First-principles data

compound & symmetry & case & functional & remark & result & lab value \\
\hline
Sb$_2$SO$_5$ & Cm, #8 & under 5 GPa & HSE06 & - & V/N 14 Å³/atom & - \\
Tl$_2$SCl$_4$Br$_2$ & I4/mmm, #139 & - & PBEsol & - & V/N 26 Å³/atom & - \\
C$_2$H$_{12}$Ga$_2$N$_2$ & P2$_1$/c, #14 & under 2 GPa & vdW-DF-cx & - & effective mass of electrons 1.63 m0 & - \\
ordered Ga0.25In0.25Al0.5N & C2/m, monoclinic & using the ScInAl2N4 cell parameters & HSE06 & - & theoretical band gap 3.0 eV & - \\
Mg$_4$Zn$_4$S$_7$Se & P3m1, #156 & -1.5% (10-10) biaxial strain & DD-RSH-CAM & - & theoretical minimum vertical band gap 3.793 eV & - \\
ordered GeSe$_{0.5}$Te$_{0.5}$ & - & two-dimensional structure, in-plane strain: +1.5%, biaxial & HSE06 & - & theoretical band gap 1.5 eV & - \\
In$_2$GaAlSb$_4$ & Amm2, #38 & -0.5% (001) biaxial strain & MACE-MPA-0 (machine-learned potential) & - & lowest Γ-point phonon frequency excluding acoustic modes (imaginary reported as negative) 36.04 cm⁻¹ & - \\
Ba$_2$LuBiO$_6$ & C2/m, #12 & - & SCAN & doubtful & hole effective mass (harmonic mean over directions) 1.017 m0 & - \\
Sc$_3$InAl$_2$N$_6$ & Amm2, #38 & - & SOGGA & - & theoretical minimum vertical band gap 0.664 eV & - \\
beta-Al2TiO5 & Cmcm & - & SevenNet-0 (machine-learned potential) & - & V/N 10 Å³/atom & - \\
VSe3 & Cmcm & at 1 GPa & rev-vdW-DF2 & - & density of states N(E) averaged over approximately E$_F$ ± 0.2 eV 0.442 states/eV per atom & - \\
MgPb$_5$Se$_2$Te$_4$ & P3m1, #156 & - & GAM & - & C$_{44}$ 9.25 GPa & - \\
B19 MoIr & - & - & r2SCAN & - & V/N 15 Å³/atom & volume = 14.64 Å³/atom (diffraction) \\
BaRhPb$_3$ & I4mm, #107 & - & r2SCAN & - & crystallographic density D$_x$ 9.783 g/cc; mean nearest-neighbour (NN) spacing 2.882 Å; a-axis lattice constant 5.071 Å; length of lattice vector c 11.38 Å; mean distance d$_{avg}$ of the 5 nearest atoms from the Rh site 2.714 Å & - \\
Sn4S2SeTe & R3m & on the lattice of Pb4S2SeTe & r2SCAN & - & theoretical minimum vertical band gap 0.421 eV & - \\
infinite-layer YNiO$_2$ & P4/mmm, #123 & - & HISS & doubtful & C$_{44}$ 23.76 GPa; largest local spin magnetic moment μ$_{spin}$ 0.971 Bohr magnetons; ν$_{VRH}$ 0.330; longitudinal acoustic velocity (polycrystalline average) 6.410 km/s; isotropic aggregate V$_S$ 3.227 km/s; Debye temperature from elastic wave velocities 476.6 K & - \\
HgMg3S3Te & P3m1 & - & MACE-MPA-0 (machine-learned potential) & - & C$_{44}$ 13.04 GPa; ν$_{VRH}$ 0.352; longitudinal acoustic velocity (polycrystalline average) 4.175 km/s; isotropic aggregate V$_S$ 1.993 km/s; Debye temperature from elastic wave velocities 222.7 K & - \\
C$_{26}$H$_{16}$O$_2$ & P2$_1$/c, #14 & - & r2SCAN+D4 & - & hole effective mass (harmonic mean over directions) 1.971 m0 & - \\
Ba$_2$TlNbO$_6$ & Fm-3m, #225 & - & HSE06 & - & formation energy -2.5 eV atom⁻¹ & - \\
Hf$_3$FeCo$_2$ & P-3m1, #164 & - & r2SCAN & doubtful: it includes the strain energy of another functional's geometry & formation energy -0.3 eV atom⁻¹ & - \\
TiCo2Ge & P4/mmm & - & HSE06 & doubtful: a missing or small moment may come from starting with too little spin, or none & density of states N(E) averaged over approximately E$_F$ ± 0.4 eV 0.425 states/eV per atom & - \\
CsFeI$_2$Br & C2/m, #12 & magnetic ordering: UUD & mTASK & - & theoretical band gap 0.7 eV & - \\
Ba2NiPtO6 & P3m1 & - & WC & - & theoretical minimum vertical band gap 1.100 eV & - \\
Mo$_4$RhPt & F-43m, #216 & at the lattice parameters of Cr$_4$RhPt & LDA & - & density of states N(E) averaged over approximately E$_F$ ± 0.2 eV 0.649 states/eV per atom & - \\
Co$_8$Pt & I4/mmm, #139 & - & MACE-MPA-0 (machine-learned potential) & - & V/N 12 Å³/atom & - \\
Ni$_3$Pd & Imm2, #44 & - & r2SCAN & doubtful: it includes the strain energy of another functional's geometry & formation energy 0.1 eV atom⁻¹ & - \\
Pb$_3$MgSe$_4$ & R-3m, #166 & - & r2SCAN & - & hole effective mass (harmonic mean over directions) 0.176 m0 & - \\
RhCoAl$_2$ & Pm-3m, #221 & - & TASK & - & density of states N(E) averaged over approximately E$_F$ ± 0.4 eV 0.257 states/eV per atom; spin polarisation in the vicinity of the Fermi level 39.41 %; largest local spin magnetic moment μ$_{spin}$ 0.602 Bohr magnetons & - \\
RuO$_4$ & C2/c, #15 & +2% (001) biaxial strain & r2SCANh & - & theoretical minimum vertical band gap 3.372 eV & - \\
ZrAgZn & P-62m, #189 & shear strain of +3.6% between the [0001] and [1-100] directions & rev-vdW-DF2 & - & density of states N(E) averaged over approximately E$_F$ ± 0.2 eV 0.802 states/eV per atom & - \\
C$_8$H$_7$NTe$_2$ & P2$_1$, #4 & - & HISS & - & theoretical band gap 1.3 eV & - \\
La$_2$Li$_2$HfZrPt$_4$ & C222, #21 & - & PBEsol & - & density of states N(E) averaged over approximately E$_F$ ± 0.2 eV 0.664 states/eV per atom; isotropic shear modulus μ (Hill approximation) 19.52 GPa; Hill Young's modulus E$_H$ 55.15 GPa; ν$_{VRH}$ 0.412; longitudinal acoustic velocity (polycrystalline average) 3.464 km/s; isotropic aggregate V$_S$ 1.337 km/s & - \\